Computed values

pyrite-type CdS2 (0 0 1) surface, 9.4 Å thick by CHGNet 0.3.0+D3(BJ) (machine-learned potential) -> surface energy 0.4 J/m²
trigonal Pt4Te5S3 [P3m1, #156] by r2SCAN+D3(BJ)-ATM+SOC (remark: doubtful: it includes the strain energy of another functional's geometry) -> energy of mixing from PtS2 and PtTe2 in the P-3m1 structure 56.90 meV/atom
orthorhombic hafnium platinum silicide (HfPtSi) [Pnma, #62], (1 1 0) slab, 8.3 Å thick by DFT (PBEsol) -> work function 4.1 eV
hexagonal lithium bismuthide (10-11) surface [P63/mmc, #194], 11.2 Å thick by DFT (PBE) -> mean distance to the nearest neighbour 2.731 Å, distance between the film's outermost nuclei 12.48 Å, shortest distance between two atoms 2.655 Å
cubic Na3SbO3 [I-43m, #217], neutral vacancy on the Sb sublattice, 28-atom supercell by RPBE -> net spin moment of the cell 3 μB, largest spin moment on one atom 0.601 μB
orthorhombic cesium rubidium potassium bromide (CsRb3K2Br6) [Cmmm, #65] by SevenNet-l3i5 (machine-learned potential) -> bulk modulus 14 GPa
cubic Li-Ag-Sn compound Li2AgSn (1 1 0) surface [Fm-3m, #225], 4.5 Å thick by DFT-LDA (remark: doubtful) -> density of states within about 0.2 eV of the Fermi level 0.420 states/eV per atom
rhombohedral Al2AsSb (11-20) surface [R3m, #160], 6.3 Å thick by DFT (PBE) -> surface energy 0.6 J/m²
orthorhombic titanium monoboride (0 0 1) surface [Pnma, #62], 9.0 Å thick by rev-vdW-DF2 -> density of states within about 0.2 eV of the Fermi level 0.723 states/eV per atom
trigonal niobium molybdenum aluminum carbide (Nb3Mo3Al2C4) [P-3m1, #164] by DFT (PBE) (remark: doubtful: it includes the strain energy of another functional's geometry) -> formation energy -0.4 eV per atom
trigonal strontium indium lead arsenide (Sr3In6PbAs5) [P31m, #157], close dopant pair by DFT-LDA (remark: doubtful) -> net spin moment of the cell 0.001 μB
cubic sodium iodide (1 1 0) surface [Fm-3m, #225], 9.1 Å thick by r2SCAN meta-GGA -> calculated band gap 4.0 eV; vs experiment: bulk NaI (Fm-3m): optical gap = 5.6 eV (lowest absorption peak)
ThCr2Si2-type BaPd2As2 (1 0 0) surface [I4/mmm, #139], 4.5 Å thick by DFT (PBEsol) -> mean distance to the nearest neighbour 2.590 Å, distance between the film's outermost nuclei 2.429 Å, shortest distance between two atoms 2.474 Å
rhombohedral vanadium(III) bromide [R-3, #148], 2D slab, 2-layer-thick film by r2SCAN meta-GGA -> electron affinity 5.8 eV
tetragonal Mg2SnSiP4 [I-4, #82] by PBE+D3 -> volume 23 Å³ per atom
Tl6Al4Ga2S3Se9 [Cm] by MACE-MPA-0 (machine-learned potential) (remark: doubtful: it includes the strain energy of another functional's geometry) -> energy of mixing from Tl2Ga2SSe3 and Tl2Al2SSe3 in the P3m1 structure -5.566 meV/atom
MnP-type CrP [Pnma], (100) surface, 7.9 Å film by r2SCAN meta-GGA (remark: doubtful) -> density of states within about 0.2 eV of the Fermi level 0.926 states/eV per atom
theta-TaN [P-6m2], neutral Ta vacancy, 36-atom cell, N-rich by PET-MAD-S 1.6 (machine-learned potential) -> formation energy -1.2 eV
trigonal In4PAs3 [P3m1, #156], neutral In antisite on the As site (site 1 of 3), 32-atom supercell by DFT (PBE) -> mean outward shift of the defect site's first shell of neighbours 0.135 Å, largest shift of a host atom 0.178 Å
Ge2SSe [Pmc21], sheet, 3 layers by HSE06@PBE -> calculated smallest direct gap 1.648 eV; vs experiment: bulk Ge2SSe (alloy, Pnma): smallest direct gap = 1.38 eV (polarised absorption and photoreflectance)
W4SeS7, neutral vacancy on the S sublattice (site 1 of 3) in a sheet, 36-atom supercell, elemental reference states by r2SCAN meta-GGA -> formation energy 3.1 eV
tetragonal Ti2SnSiO8 [I-4m2, #119] by PBE+U+D3(BJ)-ATM -> hole mass (harmonic mean over directions) 1.429 m_e
cubic ruthenium [Fm-3m, #225], neutral interstitial Ru, 27-atom supercell, elemental reference states by DFT-LDA (remark: doubtful) -> formation energy 8.1 eV
rhombohedral palladium platinum telluride (PdPtTe2) [R3m, #160] by rev-vdW-DF2 -> density of states within about 0.4 eV of the Fermi level 0.490 states/eV per atom